DFT results

With CHGNet 0.3.0 (machine-learned potential), we obtain for half-Heusler lanthanum platinum bismuthide an average volume per atom of 28.2 Å³/atom.

Calculations on MgMnO2 (I41/amd) with PBE+U yield a formation energy of -2.51 eV atom⁻¹.

Calculations on a free-standing 2D crystal of ZrSnS4 (fixed TiSnS4 cell) with DFT (PBEsol) yield a WF of 6.19 eV.

Calculations on RuCrCN (R3m) (at 5 GPa) with DFT (PBE) yield an a-axis lattice constant of 3.012 Å, a lattice parameter c of 14.50 Å, a calculated density of 7.830 g/cm^3, a mean NN distance of 1.985 Å and a mean distance d_avg of the 6 nearest atoms from the Ru site of 2.182 Å.

Calculations on LiInCl2 (P4/mmm) with HSE06 hybrid DFT yield a calculated lowest direct band-gap energy E_dir of 3.328 eV.

With rSCAN, we obtain for delta2-molybdenum mononitride (biaxially strained by +1.5% in the (11-20) plane) an average DOS within approximately ±0.2 eV of the Fermi level of 0.487 states/eV per atom and a Fermi-surface average of vF of 6.811 10⁵ m/s.

With rev-vdW-DF2, we obtain for MoHfTe4 (P-6m2) an average DOS within approximately ±0.2 eV of the Fermi level of 0.302 states/eV per atom.

With SevenNet-l3i5 (machine-learned potential), we obtain for wurtzite SiGe (P63mc) a Hill shear modulus of 38.52 GPa, an aggregate Young's modulus Y (VRH) of 98.08 GPa and a relative total energy (P3m1 phase taken as zero) of 26.00 meV atom⁻¹.

Calculations on GeTeO4 (Cmmm) with MACE-MPA-0+D3(BJ) (machine-learned potential) yield an average volume per atom of 12.0 Å³/atom.

With DFT (PBE), we obtain for indium (C2/m) a shortest distance between indium and a neighbouring atom of 3.128 Å.

Calculations on WC-type NbN (P-6m2) (+0.75% biaxial strain in the (11-20) plane) with DFT (PBE) (remark: without LO-TO splitting) yield an ω_max(Γ) of 503 cm-1.

With B3LYP, we obtain for CaCd2P2 (P-3m1) a calculated lowest direct band-gap energy E_dir of 2.195 eV. In experiments on CaCd2P2 (P-3m1), the band gap is 1.58 eV (powder, photoluminescence).

Calculations on CaZn2Sb2 (P-3m1) with DFT (PBEsol) yield an average DOS within approximately ±0.2 eV of the Fermi level of 0.046 states/eV per atom.

With DFT (PBE), we obtain for B1 lead(II) telluride an average volume per atom of 35.3 Å³/atom. Measurements on PbTe (Fm-3m) find a volume of 33.90 Å³/atom (diffraction).

Calculations on LiNbS2 (P-6m2) (biaxially strained by -1% in the (0001) plane) with DFT (PBE) yield an average DOS within approximately ±0.4 eV of the Fermi level of 0.328 states/eV per atom, an E_strained − E_unstrained of 1.855 meV atom⁻¹ and an average in-plane stress (σxx + σyy)/2 (tensile > 0) of -1.797 GPa.

Calculations on PtFe (R-3m) (+4.5% shear strain between [0001] and [1-100]) with MEAM (force field) yield an E_strained − E_unstrained of 4.921 meV atom⁻¹ and a τ of 2.511 GPa.

Calculations on rocksalt sodium bromide (Fm-3m) with PBE+D3(BJ) (remark: without LO-TO splitting) yield an ω_max(Γ) of 146 cm-1. In experiments on NaBr (Fm-3m), the highest zone-centre phonon is 135 cm⁻¹ (film, far-infrared transmission).

With SevenNet-l3i5 (machine-learned potential), we obtain for SnSiC2 (P3m1) (P3m1-type order, 38% pairs of dissimilar atoms) an average volume per atom of 13.2 Å³/atom.

With PW91, we obtain for InAuO (Cmme) (15 GPa) an average DOS within approximately ±0.4 eV of the Fermi level of 0.147 states/eV per atom.

Calculations on ScGaZnO4 (R3m) with DFT (PBE) yield a calculated density of 4.946 g/cm^3, a mean NN distance of 1.990 Å, an a-axis lattice constant of 3.313 Å, a lattice parameter c of 25.87 Å and a mean distance d_avg of the 6 nearest atoms from the Sc site of 2.161 Å.

Calculations on Mo2Se3Te (P3m1) with PET-OMat-S (machine-learned potential) (remark: doubtful: it includes the strain energy of another functional's geometry) yield a formation energy of -0.55 eV atom⁻¹.

With GW (G0W0 from PBE), we obtain for Al3Sb2As (P3m1) a calculated energy gap of 1.13 eV.

With optB86b-vdW, we obtain for MgTaNbO6 (P-421m) (remark: doubtful: it includes the strain energy of another functional's geometry) a formation energy of -2.96 eV atom⁻¹.

With B3LYP, we obtain for magnesium hafnate (P4mm) a calculated lowest direct band-gap energy E_dir of 4.404 eV.

With vdW-DF-C09, we obtain for NiAsTe (Immm) a formation energy of 0.05 eV atom⁻¹.

Calculations on LuAgZnP2 (P3m1) with PET-MAD-S 1.6 (machine-learned potential) (remark: without LO-TO splitting) yield an ω_max(Γ) of 307 cm-1.

Calculations on titanium monofluoride (P63/mmc) (10 GPa) with DFT-LDA yield a calculated energy gap of 0.00 eV.

With DFT-LDA, we obtain for a free-standing 2D crystal of GeSSe (uniaxial strain εyy = -1.2%, y in-plane and ⊥ shortest lattice vector) (remark: doubtful) a WF of 5.53 eV.

Calculations on ScGe2SbTe5 (P3m1) ((10-10) biaxial strain, ε∥ = +1%, ε⊥ = 0) with DFT-LDA yield a harmonic mean of the directional hole effective masses of 0.151 m_e.

Calculations on HfZrMo2N4 (P-6m2) with DFT (PBE) yield an a-axis lattice constant of 2.964 Å, a lattice parameter c of 23.40 Å, a calculated density of 9.654 g/cm^3, a mean NN distance of 2.210 Å, a shortest center-to-vertex distance in the Hf coordination polyhedron of 2.317 Å and a largest Hf–ligand distance in the first coordination shell of 2.317 Å.

With DFT-LDA, we obtain for SRO (I4/mcm) an average volume per atom of 11.6 Å³/atom. When SrRuO3 (Pnma) is measured, the volume is 12.08 Å³/atom (diffraction).

Calculations on CuBiBr2I2 (P2/m) (4.5 GPa) with PET-OMAD-S+D3(BJ) (machine-learned potential) yield an average volume per atom of 25.9 Å³/atom.